DFT results

Crystal, Space group, System, Theory, Remark, Volume [Å³/atom], experiment
monoclinic LaLuO₃, P2₁/m, ε_biax = +1.2% in the (100) plane, PBEsol, -, 14.3, -
In4TeSe2S, Fmm2, -4.5% biaxial strain in the (001) plane, PET-OMat-S (machine-learned potential), -, 28.5, -
K2CaSiO4, I-42m, -, PBEsol, -, 16.1, -
hexagonal KSnSb, P6₃mc, -, PET-OMAD-S (machine-learned potential), -, 35.6, volume 35.89 Å³/atom (diffraction)
monoclinic TaTiRe₂, P2/m, ε_biax = -1.5% in the (001) plane, PBEsol, -, 15.2, -
rhombohedral InGaSSe, R3m, -, PBE+D3(BJ), -, 25.3, -
orthorhombic BaSrTi₂O₆, Pmm2, -, PBEsol, -, 12.3, -
monoclinic CoNi₇SiGe₇, Cm, ε_biax = +1.5% in the (100) plane, PET-OMat-S (machine-learned potential), -, 13.5, -
Pb3ZrTi2O9, Cmm2, +1.2% uniaxial strain along [010], MACE-MPA-0 (machine-learned potential), -, 14.7, -
orthorhombic Ti₆AlInC₂, Pmma, ε_biax = +3% in the (100) plane, PBEsol, -, 15.1, -
Fe2CoPtNi8, Amm2, -1.2% uniaxial strain along [001], EAM (force field), -, 11.1, -
tetragonal Pb₃Cd₃S₂Se₄, P4mm, ε_biax = +1.6% in the (110) plane, PET-OMat-S (machine-learned potential), -, 26.9, -
double perovskite Ba₂YTaO₆, Fm3̄m, at 2.5 GPa, PET-MAD-S 1.6+D3(BJ) (machine-learned potential), -, 14.7, -
CdI2-type HfS₂, -, -, PBE+D3(BJ), -, 21.6, -
WMoN2, P-6m2, -1% biaxial strain in the (0001) plane, BLYP, -, 10.6, -
monoclinic Ni₂GeSi, P2₁, -, PBEsol, -, 11.9, -
trigonal InGaAlP₃, P3m1, ε_biax = -1% in the (101̄0) plane, PBEsol, -, 21.6, -
InGaZnO4, R3m, -1.2% biaxial strain in the (0001) plane, SevenNet-l3i5 (machine-learned potential), -, 12.0, -
tetragonal TiNbN₂, P4/mmm, -, WC, -, 10.1, -
monoclinic Mn₃Ga, Pm, ε_biax = -0.75% in the (001) plane, SevenNet-l3i5 (machine-learned potential), doubtful, 11.9, -
rhombohedral Ta₄NbC₅, R3̄m, -, PET-MAD-S 1.6 (machine-learned potential), -, 11.1, -
trigonal CuGaS₂, P3m1, ε_biax = +1% in the (0001) plane, PBEsol, -, 19.0, unstrained CuGaS2 (I-42d): volume 18.75 Å³/atom (diffraction)
trigonal Zr₂SeTe₃, P3m1, -, optB88-vdW, -, 30.6, -
LaYAl2O6, R32, -1.2% biaxial strain in the (0001) plane, PET-OMAD-S (machine-learned potential), -, 10.4, -